* CsH2PO4 (space group P21/m): rev-vdW-DF2 lattice parameter a 4.927 angstrom, unit-cell edge length b 6.263 angstrom, unit-cell parameter c 7.863 angstrom, crystallographic angle β 108.55 degrees; vs experiment: a = 7.912, b = 6.383, c = 4.88 Å (X-ray diffraction, on the paper's own axes)
* Heusler Co2MnSn: DFT (PBEsol) lattice parameter a 5.900 angstrom; vs experiment: a = 5.999 Å (L2_1 Heusler)
* TlAgTe2 (space group I-4m2): HSE06 hybrid DFT lattice parameter a 3.525 angstrom, unit-cell parameter c 18.968 angstrom; vs experiment: a = 3.92, c = 15.22 Å (298 K)
* Ta4AlC3 MAX phase: vdW-DF2 lattice parameter a 3.194 angstrom, unit-cell parameter c 24.525 angstrom; vs experiment: a = 3.112, c = 24.111 Å (293 K, diffraction)
* CaMg2 (space group P63/mmc): HSE06 hybrid DFT lattice parameter a 6.210 angstrom, unit-cell parameter c 10.277 angstrom; vs experiment: a = 6.23, c = 10.12 Å (hexagonal, phase in as-cast multiphase Mg-Ca-Mn-Zr-Y alloy, XRD)
* L21 Pd2ZrSn: rev-vdW-DF2 lattice parameter a 6.595 angstrom; vs experiment: a = 6.561 Å (cubic MnCu2Al-type full Heusler, 300 K, powder XRD)
* strontium lithium nitridoaluminate (space group P-1): revPBE lattice parameter a 5.917 angstrom, unit-cell edge length b 7.577 angstrom, unit-cell parameter c 10.049 angstrom, angle between the b and c axes 83.68 degrees, crystallographic angle β 76.84 degrees, lattice angle γ 79.61 degrees
* Zn2MoO4(TeO3) (space group P21): HSE06 hybrid DFT lattice parameter a 5.168 angstrom, unit-cell edge length b 8.629 angstrom, unit-cell parameter c 7.329 angstrom, crystallographic angle β 100.62 degrees
* YbAl2 (space group Fd-3m): r²SCANh lattice parameter a 7.872 angstrom; vs experiment: a = 7.884 Å (powder XRD)
* pyrite-type osmium ditelluride: r²SCAN+D3 lattice parameter a 6.411 angstrom; vs experiment: a = 6.369 Å (pyrite)
* orthorhombic perovskite strontium plumbate: vdW-DF3-opt2 lattice parameter a 6.065 angstrom, unit-cell edge length b 8.386 angstrom, unit-cell parameter c 5.895 angstrom; vs experiment: a = 5.955 Å (298 K, powder XRD, on the paper's own axes)
* filled skutterudite CeFe4P12: r²SCANh lattice parameter a 7.739 angstrom; vs experiment: a = 7.786 Å (filled skutterudite, cubic, single crystal, 150 K, synchrotron X-ray azimuthal scan of 002 reflection at 7161.2 eV)
* Ba2In2Se5 (space group Pbca): vdW-DF2 lattice parameter a 12.753 angstrom, unit-cell edge length b 14.177 angstrom, unit-cell parameter c 13.755 angstrom; vs experiment: a = 12.225, b = 13.657, c = 13.182 Å (diffraction, on the paper's own axes)
* BiCu3O2(SeO3)2Cl (space group Pmmn): r2SCAN meta-GGA lattice parameter a 6.323 angstrom, unit-cell edge length b 9.664 angstrom, unit-cell parameter c 7.272 angstrom; vs experiment: a = 6.354, b = 9.63, c = 7.22 Å (diffraction, on the paper's own axes)
* nickel sulfate (space group Cmcm): revPBE lattice parameter a 5.245 angstrom, unit-cell edge length b 8.064 angstrom, unit-cell parameter c 6.561 angstrom; vs experiment: a = 5.155, b = 7.842, c = 6.338 Å (diffraction, on the paper's own axes)
* sursassite (Mn2Al3Si3O11(OH)3): revPBE lattice parameter a 8.846 angstrom, unit-cell edge length b 5.855 angstrom, unit-cell parameter c 9.865 angstrom, crystallographic angle β 109.67 degrees
* Ba3Gd2P4S16 (space group Pbcn): r²SCAN0 lattice parameter a 19.292 angstrom, unit-cell edge length b 10.341 angstrom, unit-cell parameter c 12.824 angstrom; vs experiment: a = 19.127, b = 10.28, c = 12.648 Å (293 K, diffraction, on the paper's own axes)
* half-Heusler TiCoSn: RPBE lattice parameter a 6.003 angstrom; vs experiment: a = 6.009 Å (diffraction)
* GaF3 (space group R-3c): revPBE+D3 lattice parameter a 5.021 angstrom, unit-cell parameter c 13.334 angstrom; vs experiment: a = 5.012, c = 12.99 Å (293 K, diffraction)
* ZrGeTe4 (space group Cmc21): revPBE (remark: it relaxed far from the starting structure) lattice parameter a 4.059 angstrom, unit-cell edge length b 23.539 angstrom, unit-cell parameter c 11.245 angstrom; vs experiment: a = 3.979, b = 15.93, c = 10.996 Å (150 K, diffraction, on the paper's own axes)
* pyrophanite (manganese titanate) (space group R-3): r²SCAN+D4 lattice parameter a 5.107 angstrom, unit-cell parameter c 14.163 angstrom; vs experiment: a = 5.136, c = 14.279 Å (ilmenite, ceramic, 300 K, hexagonal setting, powder XRD)
* ZnAl2O4 spinel (space group Fd-3m): SCAN lattice parameter a 8.063 angstrom; vs experiment: a = 8.1 Å (H1_1 (spinel type), diffraction)
* Heusler Pd2ZrAl (space group Fm-3m): HSE06 hybrid DFT lattice parameter a 6.418 angstrom; vs experiment: a = 6.394 Å (polycrystal, powder X-ray diffraction)
* h-lutetium manganite (space group P63cm): DFT-LDA lattice parameter a 5.865 angstrom, unit-cell parameter c 11.286 angstrom; vs experiment: a = 6.046, c = 11.394 Å (hexagonal YMnO3 type)
* CsErZnTe3 (space group Cmcm): r²SCAN+D3 lattice parameter a 4.355 angstrom, unit-cell edge length b 16.809 angstrom, unit-cell parameter c 11.544 angstrom; vs experiment: a = 4.36, b = 16.706, c = 11.534 Å (153 K, diffraction, on the paper's own axes)
* Ba2SmInTe5 (space group Cmc21): optB86b-vdW lattice parameter a 4.569 angstrom, unit-cell edge length b 20.225 angstrom, unit-cell parameter c 14.094 angstrom; vs experiment: a = 4.535, b = 20.151, c = 14.086 Å (153 K, diffraction, on the paper's own axes)
* K3CdB5O10 (space group P21/c): MS2 lattice parameter a 7.549 angstrom, unit-cell edge length b 19.413 angstrom, unit-cell parameter c 8.372 angstrom, crystallographic angle β 118.77 degrees
* NaV2O5 (space group Pmmn): BLYP lattice parameter a 3.617 angstrom, unit-cell edge length b 11.495 angstrom, unit-cell parameter c 5.202 angstrom; vs experiment: a = 3.61, b = 11.311, c = 4.8 Å (295 K, diffraction, on the paper's own axes)
* cubic strontium fluoride: DFT (PBEsol) lattice parameter a 5.758 angstrom; vs experiment: a = 5.8 Å
* calcium tantalum oxynitride (space group Pmc21): DFT (PBE) lattice parameter a 7.842 angstrom, unit-cell edge length b 5.596 angstrom, unit-cell parameter c 5.714 angstrom
* GdPt (space group Pnma): r²SCAN+D3 lattice parameter a 7.105 angstrom, unit-cell edge length b 4.477 angstrom, unit-cell parameter c 5.581 angstrom; vs experiment: a = 7.164, b = 4.458, c = 5.574 Å (diffraction, on the paper's own axes)
* potassium ytterbium tungstate (space group C2/c): DFT-LDA lattice parameter a 10.456 angstrom, unit-cell edge length b 10.179 angstrom, unit-cell parameter c 7.350 angstrom, crystallographic angle β 130.68 degrees